DFT results

Within DFT (PBE), monoclinic Li2GaAlO4 (space group C2/m) (-1.5% isotropic strain within the (010) plane) is found to have a calculated electronic band gap of 4.99 eV.
Within GW (G0W0@PBE), rhombohedral KO3Br (space group R3m) (-3% (0001) biaxial strain, out-of-plane dimension fixed) is found to have a calculated electronic band gap of 6.34 eV.
Within hybrid DFT (HSE06), a sheet of NiH2O2 is found to have a calculated electronic band gap of 2.95 eV.
MgZn3O4 (space group P3m1) (+2% biaxial strain in the (0001) plane) was studied in DFT-LDA, where its calculated electronic band gap equals 1.16 eV. Experimentally, Mg0.25Zn0.75O (alloy, wurtzite, P63mc) has a band gap of 3.8 eV (film, 300 K, optical absorption).